DFT results

According to VASP (PBEsol with hybrid band edges), GaAs, doped with 10^16.62 cm⁻³ Mg, grown at 600 °C with anion share 0.25 (remark: an upper limit) has a decimal logarithm of the compensation charge density in cm⁻³ of 12. When PtTe2 (P-3m1) is measured, the formation enthalpy is -81 kJ/mol (powder, 298.15 K, calorimetry). According to vdW-DF-cx, PtTe2 [P-3m1] has an enthalpy of formation of -0.4 eV per atom.